First-principles data

According to PBE, arsenopyrite (FeAsS) ((100) biaxial strain, ε∥ = -4.5%, ε⊥ = 0) (remark: doubtful; without LO-TO splitting) has a highest zone-center phonon frequency of 530 cm-1.
According to r2SCAN, plattnerite (PbO2) has a lowest optical phonon at the zone centre (negative if imaginary) of 46.44 cm⁻¹.
According to HSEsol, orthorhombic Fe4TeSO12 (space group Cmmm, no. 65) has a net magnetic moment of 0.56 μB/atom.
According to GFN1-xTB (tight binding), rhombohedral SnSiGe2 (space group R-3m, no. 166) has a volume of 25.6 Å³/atom.
At the EAM (force field) level, monoclinic TaWMo2 (space group P2/m, no. 10) ((001) biaxial strain, ε = +2%) shows an energy relative to the unstrained cell of 17.39 meV/atom and a mean in-plane stress, positive in tension of 8.381 GPa.
According to PBEsol, BaH2 (space group P63/mmc) has a volume of 16.2 Å³/atom. In experiments on BaH2 (Pnma), the volume is 18.54 Å³/atom (diffraction).
At the r2SCAN level, monoclinic SnGe4SeTe4 (space group Cm, no. 8) ((010) biaxial strain, ε = +2%) shows a lattice constant a of 7.949 Å, a lattice constant b of 4.162 Å, a lattice constant c of 17.63 Å, a density of 5.719 g/cm³, a mean distance to the nearest neighbour of 2.782 Å and a shortest distance from Te to its first shell of neighbours of 2.821 Å.
According to PBEsol, cubic Mn3GaN (space group Pm-3m, no. 221) ((001) biaxial strain, ε∥ = +1.5%, ε⊥ = 0) has a density of states within about 0.2 eV of the Fermi level of 0.763 states/eV per atom, a spin polarisation near the Fermi level of -29.31 % and a largest spin moment on one atom of 1.034 μB. As measured, unstrained Mn3GaN (cubic, Pm-3m) has an ordered moment of 2.34 μB (for Mn, 4.2 K).
According to MS2, trigonal InAl2P2As (space group P3m1, no. 156) has a theoretical band gap of 0.97 eV.
According to HSE06@PBE, BaFCl (space group F-43m) has a theoretical smallest direct gap of 8.034 eV.
According to SevenNet-0 (machine-learned potential), orthorhombic Ga6NP5 (space group C222, no. 21) has a formation energy of -0.32 eV/atom.
At the PBE level, Cu (remark: doubtful) shows an elastic constant C12 of 122.0 GPa, a Poisson's ratio (Hill average) of 0.338 and a longitudinal speed of sound in a polycrystal of 4.846 km/s. Experimentally, it has a C12 of 121.4 GPa (single crystal, 300 K), a Poisson's ratio of 0.33 (fcc, polycrystal) and a longitudinal speed of sound of 4700 m/s (typical value).